Task: estimate the vdW-DF-cx result for orthorhombic CrSb2 (Pnnm).
Answer: V/N 22.2 Å3/atom
In the lab, CrSb2 (Pnnm) shows a volume of 22.59 Å³/atom (diffraction).

Task: estimate the r2SCAN+D3 result for L12 Rh3Zr (Pm-3m).
Answer: V/N 15.0 Å3/atom
In experiments on Rh3Zr (Pm-3m), the volume is 15.14 Å³/atom (diffraction).

Task: estimate the QSGW with the vertex result for monoclinic Zn2MoO7Te (P21) (using the r²SCAN-relaxed structure).
Answer: theoretical band gap 6.40 eV

Q: What does DFT-PBE give for orthorhombic FeErO3 (remark: 4f moments left out)?
A: The Fe spin moment is 3.52 Bohr magnetons.
Experimentally, it has an ordered moment of 4.6 μB (orthorhombic perovskite, for Fe, neutron diffraction).

Task: estimate the r2SCAN0 result for monoclinic NaAsS2 (P21/c).
Answer: cell length a 5.868 angstrom, b-axis lattice constant 11.473 angstrom, lattice parameter c 5.578 angstrom and β angle 91.27 degrees

Task: estimate the r2SCAN+D4 result for ThCr2Si2-type Pd2LaAs2.
Answer: V/N 19.4 Å3/atom

Task: estimate the rev-vdW-DF2 result for CaSnO3 (Pnma).
Answer: compression modulus 151 GPa
Experimentally, it has a bulk modulus of 163 GPa.

Task: estimate the revPBE result for cubic GaZrPd2 (Fm-3m).
Answer: heat of formation -0.71 eV/atom

Task: estimate the DFT (LDA) result for zinc-blende CdTe (F-43m).
Answer: heat of formation -0.36 eV/atom
Experimentally, it has a formation enthalpy of -100.5 kJ/mol (zincblende, 298.15 K).

Q: What does HSE06+D3 give for Ni31Si12 (P321)?
A: The compression modulus is 244 GPa.

Q: What does DFT (r2SCAN) give for kyawthuite (BiSbO4) (remark: the highest of several in any direction)?
A: The wavenumber of the LO mode at the zone centre is 750 cm⁻¹.

Task: estimate the revPBE+D3 result for BaGd2ZnO5 (Pnma).
Answer: V/N 14.3 Å3/atom
Experimentally, it has a volume of 14.34 Å³/atom (diffraction).

Task: estimate the r2SCAN+D3 result for ZnWO4 (P2/c).
Answer: top Γ-point phonon frequency ν_max with the long-range dipole-dipole (LO-TO) correction 906 cm⁻¹

Q: What does r2SCAN0 give for CdEr2S4 spinel (using the r²SCAN-relaxed structure) (remark: 4f levels left out)?
A: The theoretical direct band gap is 3.07 eV.
As measured, CdEr2S4 (Fd-3m) has an optical gap of 1.8 eV (spinel, approximate, optical absorption).

Task: estimate the r2SCANh result for rock-salt LaS (remark: without LO-TO splitting).
Answer: ω_max(Γ) 262 cm⁻¹

Q: What does r2SCANh give for tetragonal ZrSiO4 (I41/amd) (using the r²SCAN-relaxed structure)?
A: The theoretical direct band gap is 6.43 eV.

Q: What does vdW-DF-cx give for cooperite (PtS)?
A: The V/N is 18.5 Å3/atom.
When it is measured, the volume is 18.36 Å³/atom (diffraction).

Q: What does LAK give for monoclinic Sn2K2S5 (C2/c)?
A: The cell length a is 11.270 angstrom, the b-axis lattice constant is 7.750 angstrom, the lattice parameter c is 11.781 angstrom and the β angle is 108.22 degrees.

Task: estimate the RPBE result for daubréelite (Cr2FeS4).
Answer: magnetic moment per atom 0.29 μB per atom
Experimentally, it has a saturation moment per atom of 0.214 μB (spinel).

Task: estimate the r2SCAN+rVV10 result for Ni4B3 (Pnma).
Answer: V/N 8.2 Å3/atom
In experiments on it, the volume is 8.36 Å³/atom (diffraction).

Task: estimate the G0W0 from PBE result for lorándite TlAsS2 (structure relaxed with r2SCAN+rVV10).
Answer: theoretical band gap 2.33 eV
Experiment gives it a band gap of 1.8 eV (lorandite).

Q: What does hybrid DFT (HSE06) give for kagome Sn2Fe3?
A: The magnetic moment per atom is 1.69 μB per atom.
In experiments on it, the net moment is 1.18 μB/atom (roughly, at 5 K).

Q: What does DFT (r2SCAN) give for B20 CoSi?
A: The V/N is 10.5 Å3/atom.

Task: estimate the r2SCAN+rVV10 with independent particles and HSE06's gap, where absorption reaches 1 per μm result for K3SmAs2S8 (C2/c) (on the r2SCAN+rVV10 structure) (remark: by direct transitions alone, 0.43 eV above the indirect gap; 4f levels left out).
Answer: theoretical optical energy gap 3.19 eV
Experimentally, it has a band gap of 2.2 eV (UV/vis/NIR spectroscopy).

Q: What does hybrid DFT (HSE06) give for RbSb (P212121)?
A: The cell length a is 7.249 angstrom, the b-axis lattice constant is 7.477 angstrom and the lattice parameter c is 12.939 angstrom.
In experiments on it, a = 7.197, b = 7.315, c = 12.815 Å (diffraction, on the paper's own axes).

Task: estimate the r2SCANh result for α-Fe2O3 (R-3c).
Answer: theoretical direct band gap 2.88 eV
When it is measured, the smallest direct gap is 2.58 eV (corundum, photoelectrochemical spectral response).

Q: What does DFT (r2SCAN) give for Ca2InNbO6 (P21/c) (on the r2SCAN+rVV10 structure) (remark: of the electrons alone, at long wavelengths)?
A: The real part of the refractive index is 2.09 and the birefringence is 0.0281.

Task: estimate the MS2 result for inverse Heusler CoFe2Si.
Answer: cell length a 5.552 angstrom
As measured, it has a = 5.64 Å (polycrystal, 295 K, powder X-ray diffraction).

Task: estimate the vdW-DF2 result for C15 Cu2Mg.
Answer: heat of formation -0.18 eV/atom
Experiment gives it a formation enthalpy of -33.55 kJ/mol (298 K).

Task: estimate the DFT-PBEsol result for B2 RuZr.
Answer: heat of formation -0.64 eV/atom
When it is measured, the formation enthalpy is -150 kJ/mol (calorimetry).

Q: What does LC-ωPBE give for CaTaO2N (Pmc21) (on the r2SCAN structure)?
A: The theoretical band gap is 7.62 eV.
When CaTaO2N (Pnma) is measured, the optical gap is 2.4 eV (powder, diffuse reflectance onset).

Task: estimate the DFT (LDA) result for EuIrGe3 (I4mm) (remark: in its own antiferromagnetic order).
Answer: magnetic moment per atom 0.00 μB per atom
Experiment gives EuIrGe3 (I4mm) a saturation moment per atom of 1.4 μB (single crystal, in a saturating field, high-field magnetization).